Compound  Space group  Functional  Mean electronic permittivity  observed
β-quartz-type aluminum phosphate  -  r2SCAN  2.20  AlPO4 (P3221): electronic permittivity = 2.32 (in the basal plane, optical value quoted from Weber's handbook)
Cd2TeS  R3m, No. 160  r2SCAN+rVV10 and r2SCAN  6.88  -